First-principles data

At the r2SCAN level, the Ta-Nb compound Ta4Nb (R-3m) shows a volume of 18.0 Å³/atom. According to r2SCAN-L, orthorhombic tungsten monoboride (-1.2% uniaxial strain along [010]) has a volume of 10.4 Å³/atom. Measurements on unstrained WB (I41/amd) find a volume of 10.27 Å³/atom (diffraction). According to r2SCAN, Zn2CdHg3O6 (zinc cadmium mercury oxide) (P1) has an energy of formation of -0.84 eV/atom. According to PBEsol, CoFe2MnSi4Sr2 (C222) has a calculated band gap of 0.00 eV. At the PBEsol level, GeSnS2 (C2/m) shows a shear modulus (Hill average) of 35.69 GPa, a Young's modulus (Hill average) of 89.06 GPa, a Poisson's ratio (Hill average) of 0.248, a longitudinal speed of sound in a polycrystal of 4.639 km/s, a transverse speed of sound in a polycrystal of 2.686 km/s and an elastic Debye temperature of 319.5 K. At the r2SCAN level, BeZn3Te4 (I-42m) shows a mean electronic relative permittivity of 7.603, a long-wavelength refractive index (mean over directions) of 2.757 and a birefringence (extraordinary less ordinary index) of -0.010. According to PET-OMat-S (machine-learned potential), the Ag-Cu-Sn compound AgCu2Sn (Amm2) (remark: without LO-TO splitting) has a top optical phonon of 190 cm-1. According to r2SCAN, BaBiMg2Sb (P3m1) has a lattice constant a of 4.836 Å, a lattice constant c of 8.249 Å, a density of 5.135 g/cm³ and a mean distance to the nearest neighbour of 3.042 Å. According to PBEsol, Sr2HgF6 (strontium mercury fluoride) (Immm) has an energy of formation of -3.10 eV/atom. According to SevenNet-0 (machine-learned potential), AsIn2P (P3m1) (+2.4% biaxial strain in the (0001) plane, other dimensions held) has a lowest optical phonon at the zone centre (negative if imaginary) of 37.03 cm⁻¹. At the PET-OMAD-S (machine-learned potential) level, the Ti-Ru-Ir-Al compound TiRu2IrAl2 (Cmmm) shows a shear modulus (Hill average) of 112.7 GPa, a Young's modulus (Hill average) of 287.5 GPa, a Poisson's ratio (Hill average) of 0.276, a longitudinal speed of sound in a polycrystal of 5.990 km/s, a transverse speed of sound in a polycrystal of 3.333 km/s and an elastic Debye temperature of 463.6 K. According to r2SCAN+D4, AlBGa2P4 (Amm2) (remark: without LO-TO splitting) has a top optical phonon of 616 cm-1. According to vdW-DF-C09, BaHfP2 (R-3m) has an energy of formation of -1.25 eV/atom. According to r2SCAN+rVV10, the Mg-Ir-Ga compound MgIr2Ga (P4/mmm) (+1.5% biaxial strain in the (100) plane) has a volume of 14.2 Å³/atom. At the HSE06 level, Sn2Ge3SeTe4 (Imm2) (remark: doubtful: the gap is so narrow that the bands may be inverted) shows a hole mass (harmonic mean over directions) of 0.116 m_e. According to Tersoff (force field), GeSi2 (I4_1/amd) (+0.8% biaxial strain in the (001) plane) has an energy relative to the unstrained cell of 1.224 meV/atom and a mean in-plane stress, positive in tension of 1.169 GPa. According to SOGGA11, InPtPd2 (P4/mmm) (remark: without LO-TO splitting) has a top optical phonon of 182 cm-1. According to HSE06, MoSe3TeZr (P3m1) (+1% biaxial strain in the (0001) plane, other dimensions held) has a density of states within about 0.2 eV of the Fermi level of 0.183 states/eV per atom. At the PET-OMAD-S+D3(BJ) (machine-learned potential) level, As4Ga5P (I-4m2) shows a bulk modulus of 73 GPa. According to r2SCAN, Ba2Cu3AgO4 (barium copper silver oxide) (C2/m) (+1% uniaxial strain along [010]) has a lattice constant a of 11.53 Å, a lattice constant b of 5.732 Å, a lattice constant c of 5.863 Å, a density of 6.188 g/cm³, a mean distance to the nearest neighbour of 1.995 Å and a shortest distance from Ag to its first shell of neighbours of 2.091 Å. According to PBEsol, ThTeF2 (Pmmn) (-0.8% uniaxial strain along [001]) has a calculated band gap of 1.23 eV. At the SevenNet-0 (machine-learned potential) level, Ta3B2 (tantalum boride) (P4/mbm) shows an energy of formation of -0.70 eV/atom. According to PBEsol, CdY3N (cadmium yttrium nitride) (Pmmm) has a density of states within about 0.2 eV of the Fermi level of 0.738 states/eV per atom, a shear modulus (Hill average) of 36.85 GPa, a Young's modulus (Hill average) of 94.27 GPa, a Drude plasma energy (mean over directions) of 3.177 eV, a resistivity times mean free path, ρλ (mean over directions) of 18.66 10⁻¹⁶ Ω m² and a Poisson's ratio (Hill average) of 0.279. At the r2SCAN level, Ag2MgHgF6 (silver magnesium mercury fluoride) (R3) (on the lattice of Na2MgHgF6) (remark: without LO-TO splitting) shows a top optical phonon of 520 cm-1. At the SevenNet-0 (machine-learned potential) level, Ga2Al3PN4 (R3m) shows an elastic constant C44 of 51.16 GPa, a Poisson's ratio (Hill average) of 0.320, a Vickers hardness (empirical estimate) of 9.666 GPa, a longitudinal speed of sound in a polycrystal of 7.742 km/s, a transverse speed of sound in a polycrystal of 3.984 km/s and an elastic Debye temperature of 570.0 K. At the LDA level, Br3INa4 (Pm-3m) shows a mean electron mass of 0.28 m_e. At the PBEsol level, the Ir-Pt compound IrPt3 (P4/mmm) (remark: doubtful) shows a mean Fermi velocity of 3.339 10⁵ m/s. At the PBEsol level, Hg5Se4Te (R3m) (+2.4% uniaxial strain along [0001]) shows an energy relative to the unstrained cell of 3.046 meV/atom and a uniaxial stress, positive in tension of 1.390 GPa. At the HSE06 level, CGa2S (I-42d) (-3.6% biaxial strain in the (100) plane, other dimensions held) shows a calculated smallest direct gap of 2.273 eV. At the PET-MAD-S 1.6 (machine-learned potential) level, AlN2SiZr4 (P-6m2) shows a volume of 16.0 Å³/atom. At the GLLB-SC level, Cd3ZnS3Se (R3m) shows a hole mass (harmonic mean over directions) of 0.363 m_e. According to PBEsol, LaOBr (lanthanum oxide bromide) (P4/nmm) (at 0.5 GPa) (remark: without LO-TO splitting) has a top optical phonon of 445 cm-1.